Calculated properties

compound & symmetry & case & functional & remark & result & expt. \\
\hline
neptunium (Np) & No. 129 & - & DFT-r2SCAN & - & atomic volume 18.1 Å^3/atom & Np (Pnma): volume = 19.22 Å³/atom (diffraction) \\
Mg$_{2}$HgZnS$_{4}$ & No. 8 & +3% (010) biaxial strain & DFT (LDA) & - & atomic volume 22.4 Å^3/atom & - \\
CeCoGeH & P4/nmm & -2.4% biaxial strain in the (110) plane, other dimensions held & DFT-r2SCAN & - & total energy per atom referenced to zero strain 14.88 meV atom⁻¹; average in-plane stress (tensile positive) -6.694 GPa & - \\
ScPt$_{6}$Ag & No. 123 & - & DFT-PBEsol & - & C33 322.8 GPa; C44 107.1 GPa; isotropic Poisson ratio (VRH) 0.330; longitudinal sound speed in the polycrystalline material 4.428 km/s; shear sound speed (polycrystalline) 2.231 km/s; Debye temperature from elastic wave velocities 299.4 K & - \\
MoWCr$_{10}$ & No. 2 & - & DFT-r2SCAN & - & atomic volume 12.1 Å^3/atom & - \\
CaGaSbS & No. 160 & - & DFT-HSE06 & - & crystal density 3.564 g/cc; average distance from each atom to its closest neighbor 2.539 Å; lattice parameter a 4.403 Å; lattice parameter c 21.95 Å; mean Ca-site bond distance (CN = 4) 2.811 Å & - \\
ScGa$_{2}$Al$_{2}$ & No. 139 & - & DFT-r2SCAN & doubtful: two programs disagree under PBEsol & DOS near E$_{F}$ (about ±0.2 eV) 0.445 states/eV per atom & - \\
Rh$_{2}$Pd$_{2}$SbAs & No. 99 & uniaxial strain ∥ [110]: -1% & r2SCAN+SOC & - & DOS near E$_{F}$ (about ±0.2 eV) 0.149 states/eV per atom & - \\
MgLa2Cu3Al4 & P-4m2 & - & DFT-PBEsol & - & lowest Γ-point phonon frequency excluding acoustic modes (imaginary reported as negative) 81.10 cm⁻¹ & - \\
Co3Rh5 & P4/mmm & on the lattice of Co3Pd5 & DFT (LDA) & - & DOS near E$_{F}$ (about ±0.2 eV) 1.673 states/eV per atom; spin polarisation near the Fermi level 0.30 %; max. atomic spin moment m$_{s}$ 1.567 Bohr magnetons & - \\
RuIrNi$_{4}$Al$_{2}$C & No. 123 & - & DFT-PBEsol & - & DOS near E$_{F}$ (about ±0.4 eV) 0.640 states/eV per atom & - \\
InAl$_{3}$As$_{2}$P$_{2}$ & No. 156 & uniaxial strain ∥ [11$\bar{2}$0]: -0.5% & DFT-r2SCAN & - & atomic volume 22.9 Å^3/atom & - \\
K3Na2AuO2Te & P-4m2 & +2% biaxial strain in the (001) plane & DFT (LDA) & - & theoretical E$_{g}$^dir 1.621 eV & - \\
GdCuO$_{2}$ & No. 166 & - & PBEsol+U+SOC & doubtful & m$_{e}$* 0.64 m0 & - \\
PbSnS$_{2}$ & No. 38 & -1% (001) biaxial strain & r2SCAN+rVV10 & - & total energy per atom referenced to zero strain 2.047 meV atom⁻¹; average in-plane stress (tensile positive) -1.343 GPa & - \\
LaCoSn$_{6}$ & No. 123 & pressurized to 0.5 GPa & r2SCAN+rVV10 & - & DOS near E$_{F}$ (about ±0.2 eV) 0.788 states/eV per atom & - \\
SnZrBr6 & C2/m & - & vdW-DF & - & polycrystalline shear modulus in the Voigt-Reuss-Hill approximation 7.21 GPa; Young's modulus E in the Hill approximation 18.42 GPa; isotropic Poisson ratio (VRH) 0.278 & - \\
ScBiO$_{4}$ & No. 65 & +0.5% (010) biaxial strain & GW (G0W0 from HSE06) & - & theoretical E$_{g}$^dir 2.295 eV; optical transition energy (median) 8.668 eV & - \\
PtCo$_{3}$Al$_{4}$ & No. 123 & - & MACE-MPA-0 (machine-learned potential) & - & atomic volume 12.3 Å^3/atom & - \\
Ca4Nb2O9 & P63/m & - & DFT-PBEsol & - & m$_{e}$* 1.86 m0 & - \\
La$_{3}$CuTiS$_{7}$ & No. 173 & - & DFT-r2SCAN & - & polycrystalline shear modulus in the Voigt-Reuss-Hill approximation 29.46 GPa; Young's modulus E in the Hill approximation 76.59 GPa; C11 110.0 GPa; C12 38.77 GPa; C13 49.53 GPa & - \\
YHf$_{4}$Co$_{5}$ & No. 123 & - & DFT-PBEsol & - & 589 nm reflectivity 51.29 % & - \\
HfZrV$_{6}$Ge$_{4}$ & No. 38 & - & DFT-r2SCAN & - & DOS near E$_{F}$ (about ±0.4 eV) 0.492 states/eV per atom & - \\
HfZrGa$_{2}$ & No. 5 & - & PET-MAD-S 1.6 (machine-learned potential) & - & bulk elastic modulus 114 GPa & - \\